DFT results

Formula	Symmetry	System	Theory	Remark	Result	observed
spinel CdIn2O4	Fd-3m	-	GGA-PBE	-	lattice constant a 9.332 Å; density 6.638 g/cm³; mean distance to the nearest neighbour 2.219 Å; shortest distance from Cd to its first shell of neighbours 2.234 Å; longest distance from Cd to its first shell of neighbours 2.234 Å	a = 9.167 Å (spinel), density = 6.92 g/cm³ (spinel, powder)
monoclinic Ta<sub>2</sub>W<sub>2</sub>Ge<sub>3</sub>Si<sub>5</sub>	Pm	-	r²SCAN	-	density of states within about 0.4 eV of the Fermi level 0.237 states/eV per atom	-
zinc-blende GaAs	F-43m	-1% axial strain in the [001] direction	GGA-PBE	without LO-TO splitting	highest zone-center phonon frequency 259 cm⁻¹	unstrained GaAs (F-43m): highest zone-centre phonon = 268.2 cm⁻¹ (far-infrared ellipsometry)
monoclinic Ti<sub>2</sub>LaSbO<sub>6</sub>	Cm	-	LDA	doubtful: it includes the strain energy of another functional's geometry	formation energy -2.94 eV per atom	-
L12 AlFe<sub>3</sub>	Pm-3m	-	GGA-PBEsol	-	density 6.930 g/cm³; mean distance to the nearest neighbour 2.545 Å; lattice constant a 3.599 Å; mean distance from the Fe site to its 12 nearest neighbours 2.545 Å	AlFe3 (DO3, Fm-3m): density = 6.72 g/cm³ (listed for Cr-containing AlFe3 (about 5% Cr, minor Mo, Nb, Zr, B))
hexagonal Cs<sub>2</sub>S	P6<sub>3</sub>/mmc	-	GGA-PBEsol	-	density 4.539 g/cm³; mean distance to the nearest neighbour 3.481 Å; lattice constant a 5.733 Å; lattice constant c 7.656 Å; mean distance from the S site to its 3 nearest neighbours 3.310 Å	Cs2S (Pnma): density = 4.19 g/cm³ (direct density measurement)
triclinic Nb<sub>2</sub>ScYO<sub>8</sub>	P1	-0.5% axial strain in the [010] direction	GGA-PBE	-	energy relative to the unstrained cell 0.221 meV/atom; uniaxial stress, positive in tension -0.986 GPa	-
epsilon-Fe	-	under 6 GPa pressure	r²SCAN	-	density of states within about 0.2 eV of the Fermi level 1.143 states/eV per atom; mean Fermi velocity 3.798 10⁵ m/s	-
orthorhombic Ag<sub>3</sub>Zn	Cmmm	-	GGA-PBE	-	bulk modulus 91 GPa	-
hexagonal Cu<sub>2</sub>La	P6/mmm	-	LDA	without LO-TO splitting	highest zone-center phonon frequency 199 cm⁻¹	-
monoclinic Ba<sub>4</sub>P<sub>2</sub>FCl	C2/m	-	HSE06@PBE	-	calculated smallest direct gap 1.810 eV	-
rhombohedral CoVSi<sub>4</sub>	R-3m	-	SevenNet-l3i5 (machine-learned potential)	-	elastic constant C11 169.9 GPa; elastic constant C12 151.0 GPa; elastic constant C13 114.8 GPa; elastic constant C33 321.8 GPa; elastic constant C44 107.8 GPa	-
orthorhombic AlYO<sub>3</sub>	Imma	(001) plane strained biaxially by -1%	GGA-PBEsol	-	mean electron effective mass 0.78 electron masses	-
MnAl2B6	R-3m	-	LDA	-	density of states within about 0.2 eV of the Fermi level 0.369 states/eV per atom; spin polarisation near the Fermi level 74.04 %; largest spin moment on one atom 0.859 μB	-
trigonal CuFeSbAs	P3m1	-	GGA-PBE	-	volume 17.2 Å³ per atom	-
orthorhombic NiCoFeHf	Pmm2	-	WC	-	density of states within about 0.2 eV of the Fermi level 0.936 states/eV per atom; mean Fermi velocity 2.264 10⁵ m/s; spin polarisation near the Fermi level -65.32 %; largest spin moment on one atom 2.530 μB	-
trigonal Rh<sub>3</sub>Ru<sub>7</sub>	P3m1	(10-10) plane strained biaxially by +3%, remaining dimensions unchanged	GGA-PBE	-	density of states within about 0.2 eV of the Fermi level 1.074 states/eV per atom	-
ordered Ge<sub>0.5</sub>Sn<sub>0.5</sub>Se<sub>2</sub>	-	two-dimensional (2D) nanosheet	r²SCAN	-	ionization potential 6.00 eV	-
PtS<sub>2</sub>	-	two-dimensional (2D) nanosheet	HSEsol	-	calculated smallest direct gap 2.699 eV	-
Ru2IrNi2Al5	P4mm	+0.75% biaxial strain in the (001) plane	GGA-PBEsol	-	lattice constant a 2.990 Å; lattice constant c 14.30 Å; density 8.395 g/cm³; mean distance to the nearest neighbour 2.529 Å; shortest distance from Al to its first shell of neighbours 2.486 Å; longest distance from Al to its first shell of neighbours 3.024 Å	-
ordered TiTe<sub>1.5</sub>S<sub>0.5</sub>	-	two-dimensional (2D) nanosheet, in the Mo<sub>2</sub>Te<sub>3</sub>S lattice	GGA-PBE	-	density of states within about 0.2 eV of the Fermi level 0.839 states/eV per atom	-
alpha-GaN	-	-	GLLB-SC	-	hole mass (harmonic mean over directions) 0.463 m_e	hole mass = 0.6 m_e (hexagonal, 298 K)
BaHg2P2	P-3m1	-	PET-OMat-S (machine-learned potential)	-	lowest optical phonon at the zone centre (negative if imaginary) 39.15 cm⁻¹	-
tetragonal CrPbO<sub>2</sub>	P4/mmm	-	GGA-PBE	-	net magnetic moment 0.00 μB per atom	-